Within TASK, Zr2SnS3Se3 in P3m1 is found to have a CBM effective mass of 0.52 m0. Within r2SCAN, Mn2NiO6Rb4 in C2/m is found to have a magnetic moment per atom of 0.00 μB/atom. GaIn6P2Sb5 in R3m was studied in r2SCAN, where its V/N equals 31.7 Å^3/atom. NbP2Si2Zr in P4mm was studied in PET-OMAD-S (machine-learned potential), where its bulk modulus B_0 equals 144 GPa. FeI3In in C2/m was studied in r2SCAN+rVV10, where its magnetic moment per atom equals 0.80 μB/atom. Experiment gives SiSe2 (Ibam) a volume of 28.25 Å³/atom (diffraction). Within BLYP, silicon(IV) selenide (SiSe2) in P6322 is found to have a V/N of 38.1 Å^3/atom. dimercury diiodide (HgI) in I4/mmm (-2% biaxial strain parallel to (001)) was studied in evGW0@r2SCAN, where its computed min. direct gap equals 3.170 eV. As measured, PbV2O6 (Pnma) has a band gap of 2.6 eV. Within vdW-DF-cx, PbV2O6 in P-31m is found to have a computed min. direct gap of 0.665 eV. CaIn2O6Si in Cc (-1.2% biaxial strain parallel to (001)) was studied in PBEsol, where its computed band gap equals 2.24 eV. Within B3PW91, BaCu2O2 in I41/amd (uniaxial strain ε = +2% along [001]) is found to have a computed min. direct gap of 3.255 eV. Ba3OP2Zn in P4/mmm (under 1.5 GPa pressure) was studied in HSE06, where its CBM effective mass equals 0.45 m0. Within r2SCAN, Cr8Co in I4/mmm (-2.4% uniaxial strain along [100]) (remark: doubtful) is found to have a V/N of 11.2 Å^3/atom. Within r2SCAN, GeIn4Sc5 in P4/mmm (+1.5% biaxial strain parallel to (110)) is found to have an average DOS within approximately ±0.2 eV of the Fermi level of 0.980 states/eV per atom, a strain energy per atom of 3.872 meV atom⁻¹ and a mean biaxial stress (tension positive) of 1.831 GPa. Ni3Li in Pmm2 was studied in PET-OMat-S (machine-learned potential), where its bulk modulus B_0 equals 136 GPa. Within PBEsol, FeNbRu2 in P4/mmm is found to have an elastic modulus C12 of 214.0 GPa, an elastic modulus C13 of 177.6 GPa, an elastic modulus C33 of 352.9 GPa, an elastic modulus C44 of 98.82 GPa, a maximum spin magnetic moment on a single atom of 3.029 μ_B and a MAE (positive for easy axis) of -0.067 meV atom⁻¹. Experimentally, FePt (P4/mmm) at ambient pressure has a volume of 13.70 Å³/atom (diffraction). Within OFR2, L10 FePt in P4/mmm (at 4 GPa) is found to have a V/N of 13.3 Å^3/atom.